Calculations on NiAs-type NiTe with r2SCAN yield a volume of 18.5 Å³ per atom. As measured, it has a volume of 18.45 Å³/atom (diffraction).
Calculations on MgZn3S4 (R3m) with r2SCAN yield a volume of 19.6 Å³ per atom.
With vdW-DF3-opt2, we obtain for rhombohedral Ge2Sb2Te5 (R-3m) a volume of 30.7 Å³ per atom.
With r2SCAN, we obtain for orthorhombic CuNbO4 (Pbcm) a volume of 11.8 Å³ per atom.
Calculations on monoclinic NiTi6N7 (P2_1/m) with r2SCAN yield a volume of 10.0 Å³ per atom.
Calculations on triclinic Ge5C2F2 (P-1) with r2SCAN+rVV10 yield a volume of 17.6 Å³ per atom.
Calculations on Ga2HfTe5 (Cmcm) (no spin) with r2SCAN+rVV10 yield a volume of 34.1 Å³ per atom.
Calculations on monoclinic La2SiO4 (P2_1) with r2SCAN yield a volume of 16.1 Å³ per atom.
Calculations on CoCu2GeAs3 (C2/m) with r2SCAN+rVV10 yield a volume of 15.7 Å³ per atom.
Calculations on monoclinic AuAl5Si4 (Pm) with r2SCAN yield a volume of 19.1 Å³ per atom.
With r2SCAN, we obtain for trigonal Sc3GaO4 (P-3) a volume of 12.8 Å³ per atom.
With r2SCAN+U, we obtain for La5Cu5O13 (P4/m) a volume of 12.2 Å³ per atom.
Calculations on tetragonal RhPd2 (P4/nmm) with r2SCAN yield a volume of 14.5 Å³ per atom.
With r2SCAN, we obtain for Ba2NiGe2P5 (P21/c) a volume of 23.8 Å³ per atom.
With HSE06, we obtain for rhombohedral KTiS2 (R-3m) a volume of 21.6 Å³ per atom.
Calculations on monoclinic Hg2Te (P2_1) with r2SCAN+rVV10 yield a volume of 31.3 Å³ per atom.
Calculations on trigonal Mg2SiO3(OH)2 (P31m) with r2SCAN+rVV10 yield a volume of 9.7 Å³ per atom.
Calculations on orthorhombic Y2Ni2O5 (Pmc2_1) with r2SCAN+U yield a volume of 11.3 Å³ per atom.
With r2SCAN, we obtain for Cu5Si3 (P-3m1) a volume of 13.5 Å³ per atom.
Calculations on orthorhombic ordered Sc0.75Al0.25N (Pmn2_1) with r2SCAN yield a volume of 11.0 Å³ per atom.
Calculations on trigonal CoGaGe2 (P-3m1) with r2SCAN yield a volume of 15.9 Å³ per atom.
With r2SCAN, we obtain for monoclinic ZnHfO3 (Pc) a volume of 11.4 Å³ per atom.
Calculations on orthorhombic Ti2Fe3Al (Cmcm) with r2SCAN yield a volume of 13.7 Å³ per atom.
Calculations on orthorhombic Cu3GaO6 (Pna2_1) with r2SCAN yield a volume of 9.9 Å³ per atom.